We ran HSE06 hybrid DFT on the (110) surface of Al3Pt [Pnma] (7.6 Å slab) and found that its WF is 4.2 eV. We ran r2SCAN meta-GGA on NbTa4Ti3C4 [P3m1] and found that its lattice parameter a is 3.091 Å and its c-axis lattice parameter is 19.73 Å. When a neutral S interstitial in Y4InS2 [P21/m] (28-atom cell, from the pure elements) is calculated with GGA-PBEsol, the formation enthalpy is -2.0 eV. When a thin film exposing the (010) face of Cr2W3V3 (~8 Å thick ({110} of the parent tetragonal lattice), outermost V replaced by Mo) is calculated with HSE06 hybrid DFT, the WF is 4.9 eV. We ran DD-RSH-CAM on a neutral Mo vacancy (site 4 of 4) in Mo2S3Te [Pmm2] (24-atom cell) (remark: doubtful: the k-points may have missed a band edge, or a crossing of bands) and found that its calculated occupied-unoccupied gap is 0.191 eV. When Hf2Si [I4/mcm] is calculated with rev-vdW-DF2, the density of states within about 0.4 eV of the Fermi energy is 0.468 states/eV per atom. When a V_Sc^{0} center in AuFeSc2 [P4/mmm] (supercell size: 32 atoms) is calculated with rev-vdW-DF2, the density of states within about 0.4 eV of the Fermi energy is 0.686 states/eV per atom. When Fe4MoTa [P-3m1] is calculated with GGA-PBEsol (remark: doubtful), the ΔEf is -0.2 eV per atom. When the (110) surface of Ag3Zr2 [I4/mmm] (7.1 Å slab) is calculated with r2SCAN+SOC (remark: doubtful: it includes the strain energy of another functional's geometry), the γ_surf is 1.5 J m-2. We ran HSE06 hybrid DFT on Mn substituting for Si in chalcopyrite MgSiAs2 [I-42d] (1 in 8) and found that its calculated largest gap near EF is 1.137 eV, its calculated occupied-unoccupied gap is 0.000 eV, its M_tot per cell is 3 Bohr magnetons and its maximum atom-resolved spin moment is 3.933 Bohr magnetons. Experiment gives undoped MgSiAs2 (I-42d) a band gap of 1.83 eV. When Au2RhBa5 [Pbam] is calculated with HSE06 hybrid DFT (remark: doubtful: it includes the strain energy of another functional's geometry), the ΔEf is -0.5 eV per atom. We ran GGA-PBEsol on PdCoTi2 [Cmmm] and found that its Debye temperature derived from elastic moduli is 342.5 K. When an In_Pb center in pyrite-type PbO2 (1 in every 8 substituted) is calculated with DFT-LDA (remark: doubtful), the M_tot per cell is 0.000 Bohr magnetons and the maximum atom-resolved spin moment is 0.000 Bohr magnetons. We ran HSE06 hybrid DFT on CuZr2Si4 [Cmcm] and found that its density of states within about 0.4 eV of the Fermi energy is 0.222 states/eV per atom. We ran r2SCAN meta-GGA on a neutral O interstitial in CaAg2Si2 [I4/mmm] (25-atom cell) and found that its greatest distance moved by any host atom is 0.206 Å. We ran GGA-PBEsol on Pb substituting for Bi (site 2 of 2) in ScBi2InO6 [R3] (1 in 8) and found that its energy of substitution is 1.2 eV. When Co2ZrSi2 [I4/mmm] is calculated with MS-B86bl, the atomic volume is 13 Å3/atom. We ran PBEsol+DMFT on a Rh_Hf^{0} center in CoRh2Hf [P4/mmm] (supercell size: 32 atoms) and found that its largest long-lived d-shell local moment in the paramagnetic state is 1.326 Bohr magnetons and its max. d-shell μ_inst is 1.806 Bohr magnetons. We ran MVS on the (010) surface of ZrCu2Rb2S4 [C2/m] (3.8 Å slab) and found that its E_vac − E_VBM is 4.0 eV. When a Mg_In center (12-fold site) in In4Ni [R-3m] (1 in every 28 substituted) is calculated with DFT-LDA (remark: doubtful: the cells may differ in a second way, such as a distortion that only some of them made, so their differences needn't come from the stated change), the density of states within about 0.4 eV of the Fermi energy is 0.454 states/eV per atom. When a (110) film of YSc2Cu (about 8 Å thick (on the ordered crystal's own axes), with Hf for the outermost Sc) is calculated with HSE06 hybrid DFT, the calculated E_gap is 0.0 eV. We ran HSE06 hybrid DFT on a thin film exposing the (110) face of AgIr2Mg3 (~11 Å thick, indexed on the ordered crystal's axes, outermost Ag replaced by Pd) and found that its calculated E_gap is 0.0 eV. When a Zr_Ti center in In3Ti2 [P4/m] (1 in every 12 substituted) is calculated with HSE06 hybrid DFT, the density of states within about 0.4 eV of the Fermi energy is 0.439 states/eV per atom. When the (10-10) surface of ThFr2I6 [P-3m1] (21.8 Å slab) is calculated with MS2, the E_vac − E_CBM is 2.4 eV.